Calculated properties

1. Ta<sub>3</sub>Ru<sub>2</sub>Al (space group P4/mmm): PBEsol density of states N(E) averaged over approximately E<sub>F</sub> ± 0.2 eV 0.686 states/eV per atom, isotropic shear modulus μ (Hill approximation) 85.65 GPa, Hill Young's modulus E<sub>H</sub> 225.0 GPa, elastic tensor component C<sub>11</sub> 401.2 GPa, elastic tensor component C<sub>12</sub> 100.4 GPa, elastic tensor component C<sub>13</sub> 140.7 GPa
2. 2H-ZnS, -1% uniaxial strain along [0001]: PBEsol harmonic mean of the directional hole effective masses 0.402 m_0, energy relative to the unstrained structure 0.842 meV/atom, uniaxial stress (tension positive) -1.244 GPa [measured: unstrained ZnS (P63mc): hole mass = 1.4 m_e (along c, top)]
3. rock-salt SrSe: PBEsol isotropic shear modulus μ (Hill approximation) 29.22 GPa, Hill Young's modulus E<sub>H</sub> 72.17 GPa, elastic tensor component C<sub>11</sub> 106.7 GPa, elastic tensor component C<sub>12</sub> 14.74 GPa, elastic tensor component C<sub>44</sub> 21.38 GPa, maximum zone-centre phonon frequency ω<sub>max</sub> of the modelled cell 149.0 1/cm
4. ordered Sc<sub>0.5</sub>In<sub>0.5</sub>N (space group R3m), -0.8% biaxial strain in the (0001) plane: LDA cell volume per atom 14.4 Å3/atom
5. TiAgPt2 (space group P-6m2): LDA density of states N(E) averaged over approximately E<sub>F</sub> ± 0.2 eV 0.763 states/eV per atom, average v<sub>F</sub> 4.623 10⁵ m/s
6. Ag<sub>2</sub>CuAl (space group I-4m2): AM05 cell volume per atom 14.8 Å3/atom
7. TiRu<sub>3</sub>Al<sub>2</sub> (space group P-3m1): PBEsol lowest zone-center optical phonon frequency (negative if imaginary) 176.4 1/cm, phonon-limited basal-plane resistivity at 300 K 14.11 micro-ohm cm, phonon-limited resistivity along the c axis at 300 K 17.37 micro-ohm cm, electron-phonon coupling constant λ 0.268, electron MFP at 300 K 8.131 nm
8. B<sub>8</sub>PN<sub>7</sub> (space group P3m1): LDA (remark: doubtful: it includes the strain energy of another functional's geometry) formation enthalpy -1.19 eV/atom
9. Hf<sub>2</sub>TaC<sub>2</sub>N (space group P-3m1): PBE density of states N(E) averaged over approximately E<sub>F</sub> ± 0.2 eV 0.245 states/eV per atom
10. GaN, at 6 GPa: PBEsol on HSE06 bands + SOC spherically averaged electron mobility μ<sub>n</sub> (300 K) 1448 cm2/V·s, electron mobility perpendicular to the c axis at 300 K 1533 cm2/V·s, μ<sub>e</sub>,∥c (300 K) 1278 cm2/V·s, directionally averaged hole mobility at 300 K 61.80 cm2/V·s, in-plane (ab) hole mobility at 300 K 68.65 cm2/V·s, c-axis μ<sub>p</sub> at 300 K 48.09 cm2/V·s [measured: GaN (P63mc) at ambient pressure: hole mobility = 10 cm²/(V s), hole mobility = 0.001 m²/(V s), or 10 cm²/(V s) (298 K, low field); GaN (hexagonal, P63mc) at ambient pressure: electron mobility = 0.12 m²/(V s), or 1200 cm²/(V s) (300 K); GaN (wurtzite, P63mc) at ambient pressure: electron mobility = 0.1 m²/(V s), or 1000 cm²/(V s) (300 K), electron mobility = 1000 cm²/(V s), hole mobility = 30 cm²/(V s) (highest value)]
11. L12 PtCu<sub>3</sub>, +2.4% uniaxial strain along [001], other dimensions held: LDA density of states N(E) averaged over approximately E<sub>F</sub> ± 0.2 eV 0.452 states/eV per atom, average v<sub>F</sub> 5.105 10⁵ m/s, energy relative to the unstrained structure 4.109 meV/atom
12. zinc-blende SiC, +5.4% shear strain between [001] and [110]: PBE+D2 electron effective mass 0.29 m_0 [measured: unstrained SiC (zincblende, F-43m): electron mass = 0.31 m_e]
13. rock-salt LiCl (space group Fm-3m): r2SCAN computed E<sub>gap</sub> 7.46 eV [measured: band gap = 9.4 eV]
14. Li (space group Im-3m): optB88-vdW density of states N(E) averaged over approximately E<sub>F</sub> ± 0.2 eV 0.476 states/eV per atom, average v<sub>F</sub> 8.402 10⁵ m/s, polarization-averaged intraband plasma energy 6.777 eV, direction-averaged ρλ 9.325 10⁻¹⁶ Ω m² [measured: plasma energy = 6.4 eV (by fitting optical data)]
15. PbTiO<sub>3</sub> (space group P4mm), +1.5% biaxial strain in the (001) plane: r²SCAN0 computed E<sub>gap</sub> 3.89 eV
16. RuRhAl2 (space group P4/mmm): MACE-MPA-0 (machine-learned potential) isotropic shear modulus μ (Hill approximation) 134.1 GPa, Hill Young's modulus E<sub>H</sub> 329.9 GPa, elastic tensor component C<sub>11</sub> 380.4 GPa, elastic tensor component C<sub>12</sub> 124.6 GPa, elastic tensor component C<sub>13</sub> 113.1 GPa, elastic tensor component C<sub>33</sub> 372.5 GPa